Simulation summary

| Crystal | Symmetry | System | Functional | Remark | Result | experiment |
|---|---|---|---|---|---|---|
| TlPbI3 | Pm-3m | - | PBE | - | bulk modulus B 16 GPa | - |
| AlO₃Sc | C2/m, no. 12 | under uniaxial strain of -3% in the [010] direction | rigid-ion Morse (force field) | - | strain-induced change in total energy 8.124 meV per atom; stress along the uniaxial loading direction (positive for tension) -8.518 GPa | - |
| SSeSn₄Te₂ | - | two-dimensional crystal | HSE06 | - | calculated lowest direct band-gap energy E_dir 1.096 eV | - |
| β-CSi | - | - | LAK | doubtful: it includes the strain energy of another functional's geometry | E_f -0.3 eV per atom | formation enthalpy -65.3 kJ/mol (β, cubic, 298 K) |
| ordered Ga₀.₇₅In₀.₂₅Sb | P3m1, no. 156 | - | PET-MAD-S 1.6+D3(BJ) (machine-learned potential) | - | C44 22.03 GPa; Poisson's ratio (Hill) 0.264; theoretical Vickers hardness (Hv, empirical model) 4.092 GPa; polycrystalline P-wave velocity 3.874 km/s; aggregate shear-wave velocity VS 2.194 km/s; Debye temperature from elastic constants 234.0 K | - |
| PtS₃SeSn | P3m1, no. 156 | - | PBE+D3(BJ) | - | volumetric mass density 6.395 g cm⁻³; mean nearest-neighbor separation 2.510 Å; cell length a 3.645 Å; lattice parameter c 11.04 Å; Pt-site bond length averaged over the 6 nearest neighbours 2.410 Å | - |
| LaYS3 | P3m1 | +1.2% uniaxial strain along [0001] | PBE | - | wavenumber of the lowest-lying optical phonon at the Brillouin zone centre (negative if imaginary) 77.13 cm-1; ε∞ (isotropic average) 6.901 | - |
| Br₂FNa | P4/mmm, no. 123 | - | PBEsol | doubtful | static dielectric constant 19 | - |
| S₂TeZn₃ | P3m1, no. 156 | - | PBE | - | hole eff. mass (directional harmonic avg.) 0.243 m_0 | - |
| C₄Mo₃Si | P4̄3m, no. 215 | - | PET-OMat-S (machine-learned potential) | - | volume 12 Å^3/atom | - |
| ordered Sn₀.₂Si₀.₃Ge₀.₅ | R3m, no. 160 | under uniaxial strain of -0.75% in the [0001] direction | GFN1-xTB (tight binding) | - | strain-induced change in total energy 0.450 meV per atom; stress along the uniaxial loading direction (positive for tension) -0.779 GPa | - |
| VHI | P63/mmc | at 8 GPa | r2SCAN | - | magnetic moment 1.0 μB per atom | - |
| CoCuNi | P3m1, no. 156 | under uniaxial strain of -1.6% in the [112̄0] direction | PBE | - | cell length a 2.506 Å; lattice parameter c 6.227 Å; volumetric mass density 8.985 g cm⁻³; mean nearest-neighbor separation 2.458 Å; smallest first-neighbour distance of cobalt 2.456 Å; maximum first-shell Co–neighbour separation r_max 2.566 Å | - |
| ordered Al₀.₇₅In₀.₂₅As | P4̄3m, no. 215 | under uniaxial strain of -1% in the [110] direction | r2SCAN | - | strain-induced change in total energy 0.808 meV per atom; stress along the uniaxial loading direction (positive for tension) -1.082 GPa | - |
| GaIn₂N₄Sc | P3m1, no. 156 | - | r2SCAN | - | wavenumber of the lowest-lying optical phonon at the Brillouin zone centre (negative if imaginary) 69.64 cm-1 | - |
| Bi2ScAlO6 | P4/mmm | at 4 GPa | PBE | doubtful | hole eff. mass (directional harmonic avg.) 1.467 m_0 | - |
| S₂SeTe₃Zn₆ | P31m, no. 157 | (0001) biaxial strain, ε = +1.6% | PBEsol | without LO-TO splitting | ω_max(Γ) 296 cm-1 | - |
| MgVO3 | Cmcm | - | r2SCAN | - | electron effective mass 2.34 m_0 | - |
| Hf2CN | R-3m | +2% biaxial strain in the (11-20) plane | r2SCAN | - | volume 12 Å^3/atom | - |
| LiNaNbO₆Ta | R3, no. 146 | (0001) biaxial strain, ε = +3.6% | PBE | - | volume 12 Å^3/atom | - |
| TiWC | P3m1 | +2% biaxial strain in the (10-10) plane, other dimensions held | SevenNet-0 (machine-learned potential) | - | strain-induced change in total energy 17.00 meV per atom; mean in-plane stress σ∥ (positive = tensile) 10.22 GPa | - |
| InLiO₂ | P6₃/mmc, no. 194 | at 4 GPa | PBE | - | calculated bandgap energy 2.0 eV | InLiO2 (tetragonal, I41/amd) at ambient pressure: band gap 4.0 eV (powder, UV-vis diffuse reflectance) |
| ordered W₀.₃₇₅Mo₀.₆₂₅N | Pm, no. 6 | - | r2SCAN+SOC | doubtful: it includes the strain energy of another functional's geometry | E_f -0.4 eV per atom | - |
| CsLiN₂Sn | P4̄m2, no. 115 | (001) biaxial strain, ε = +1% | PBEsol | - | calculated lowest direct band-gap energy E_dir 0.717 eV | - |